Computed values

According to DFT-r2SCAN, brannerite-type ZnV2O6 [C2/m, No. 12] (-2.4% [010] uniaxial strain) (remark: doubtful) has a me* of 1.70 m₀.
At the MACE-MPA-0 (machine-learned potential) level, Mg3SnO4 [Cmmm, No. 65] (cell parameters taken from Mg3ZnO4) shows a lowest q = 0 optical phonon frequency ν_opt (minus sign if imaginary) of 109.0 1/cm.
As measured, unstrained CrGeTe3 (layered van der Waals honeycomb, R-3) has a saturation moment per atom of 0.6 μB (single crystal, 2 K, isothermal magnetization). According to r2SCANh, CrGeTe3 [R-3, No. 148] (cell parameters taken from CrSiTe3) has a magnetic moment of 0.60 μB per atom.
At the WC level, Co5Pd3 [C2/m, No. 12] (-4.5% [010] uniaxial strain) shows a magnetic moment of 1.22 μB per atom.